DFT results

Calculations on a two-dimensional crystal of TaMnTe<sub>2</sub> with r²SCAN yield a DOS within ~0.4 eV of E<sub>F</sub> of 0.590 states/eV per atom, a spin polarization ratio near the Fermi energy of -1.97 % and a maximum spin magnetic moment on a single atom of 2.056 μ_B.

With HSE, we obtain for a S<sub>O</sub> center (next to 4 La) in rhombohedral La<sub>6</sub>MoO<sub>12</sub> (R-3) (1 in 24) a calculated largest spacing between adjacent energy levels near the Fermi level of 3.463 eV and a calculated E<sub>LUMO</sub> − E<sub>HOMO</sub> of 3.463 eV.

Calculations on monoclinic Ir<sub>3</sub>Se<sub>2</sub>Te<sub>4</sub> (C2/m) with SevenNet-l3i5 (machine-learned potential) yield an E<sub>f</sub> of -0.30 eV per atom.

With r²SCAN, we obtain for rhombohedral Ca<sub>3</sub>Ni<sub>8</sub>In (R3m) a DOS within ~0.4 eV of E<sub>F</sub> of 0.811 states/eV per atom.

With BEEF-vdW, we obtain for monoclinic SiTe<sub>2</sub> (C2/c) a mean atomic volume of 39.3 Å^3/atom.

With DFT-LDA, we obtain for the (111) surface of L12 ZrAl3 (Pm-3m) (11.8 Å film) (remark: doubtful: it includes the strain energy of another functional's geometry) a surface formation energy of 1.25 J m-2.

With GW (G0W0@r2SCAN), we obtain for a Mn<sub>Mo</sub> center (site 2 of 2) in beta-MgMoO<sub>4</sub> (C2/m) (1 in 4) (remark: doubtful) a calculated largest spacing between adjacent energy levels near the Fermi level of 2.469 eV. Measurements on undoped MgMoO4 (C2/m) find a band gap of 4.97 eV (single crystal, optical absorption edge).

With HSE, we obtain for the (010) surface of TaWMo2 (Immm) (9.0 Å film) a DOS within ~0.2 eV of E<sub>F</sub> of 0.576 states/eV per atom.

With r2SCAN+SOC, we obtain for monoclinic Pt<sub>8</sub>AgAu (P2/m) a mean atomic volume of 15.6 Å^3/atom.

Calculations on monoclinic Pd<sub>8</sub>SbSe<sub>2</sub> (1 0 0) (C2/m) (20.9 Å film) with HISS (remark: doubtful: it includes the strain energy of another functional's geometry) yield a surface formation energy of 0.49 J m-2.

Calculations on trigonal Ni<sub>7</sub>Cu<sub>2</sub> (11-20) (P-31m) (4.3 Å film) with HSE yield a calculated band-gap energy of 0.00 eV.

Calculations on the (010) surface of AlLiSe2 (Pna21) (12.4 Å film) with GGA-PBEsol yield a surface formation energy of 0.50 J m-2.

With r²SCAN, we obtain for monoclinic GeLi2Se4Zr (P2/m, No. 10) an E<sub>f</sub> of -1.18 eV per atom.

Calculations on the (110) surface of CoPdNi2 (P4/mmm) (3.6 Å film) with GGA-PBEsol yield a magnetic moment of 0.93 μB/atom.

Calculations on a Si<sub>P</sub> center (site 4 of 4) in monoclinic ordered In<sub>0.4</sub>Ga<sub>0.6</sub>P<sub>0.8</sub>Sb<sub>0.2</sub> (Cm) (1 in 12) with PET-OMat-S (machine-learned potential) yield a ΔE<sub>sub</sub> of 0.98 eV.

With HSE, we obtain for trigonal Cs<sub>2</sub>PbCl<sub>6</sub> (10-10) (P-3m1) (12.6 Å film) a calculated direct gap E<sub>g</sub>,dir of 2.881 eV.

Calculations on a neutral Sr vacancy (site 1 of 2) in Sr8AuAs5 (I-4) (28-atom cell, from the pure elements) with r²SCAN yield a formation energy E<sub>f</sub> of 4.02 eV.

Calculations on tetragonal Nb<sub>5</sub>Pd<sub>4</sub>Au (P4/mmm) with r2SCAN+D3(BJ) yield a DOS within ~0.2 eV of E<sub>F</sub> of 0.765 states/eV per atom.

With rev-vdW-DF2, we obtain for monoclinic Sb<sub>2</sub>Te<sub>2</sub>Se<sub>3</sub> (C2/m) a Voigt–Reuss–Hill shear modulus of 10.26 GPa, an E<sub>VRH</sub> of 25.24 GPa, a highest Γ-point phonon frequency of the simulation cell of 202.4 1/cm and an isotropic Poisson ratio (VRH) of 0.230.

Calculations on a Mo<sub>Ge</sub> center in tetragonal GeO<sub>2</sub> (1 in 16) with r²SCAN yield a cell length a of 4.425 Å, a lattice parameter c of 2.894 Å, a mean dopant–neighbour distance over the 6 closest atoms of 1.989 Å and a relative change in volume per atom of 1.497 %.

With r²SCAN, we obtain for tetragonal Zr<sub>4</sub>N<sub>3</sub> (1 0 0) (I4/mmm) (9.1 Å film) a work function of 2.69 eV.

Calculations on tetragonal CaNi<sub>4</sub>Sn<sub>2</sub> (1 0 1) (I4/mcm) (8.1 Å film) with r²SCAN yield a surface formation energy of 1.37 J m-2.

Calculations on tetragonal Pu<sub>2</sub>Pd<sub>2</sub>In (1 0 1) (P4/mbm) (6.9 Å film) with GGA-PBEsol (remark: not the ground state) yield a magnetic moment of 2.27 μB/atom.

Calculations on tetragonal HfV<sub>2</sub>Ga<sub>4</sub> (1 0 1) (I4/mmm) (4.0 Å film) with r²SCAN yield an average nearest-neighbour interatomic distance of 2.491 Å, a film thickness (nucleus to nucleus) of 2.441 Å and a shortest interatomic contact of 2.158 Å.